Simulation summary

1. adsorbate-free Cu(111), surface Cu atom (bonded to 9 Cu, and to Cl of the adsorbate; 0.1 Å above the adsorbate-free surface's top heavy atom; one of 4 alike) beside reacted Al2Cl6 (split into Al2Cl5 (on Cu) and Cl (on Cu)), coverage = 1.14/nm2: r²SCAN+rVV10 (remark: other products may be lower) shortest Cu–Cu bond 2.49 Å, longest Cu–Cu bond length 2.58 Å, bond length between surface Cu and adsorbate Cl 2.69 Å
2. LuPd2Sn (space group Fm-3m): RPBE unit-cell parameter a 6.792 Å [measured: a = 6.64 Å (polycrystal, powder X-ray diffraction)]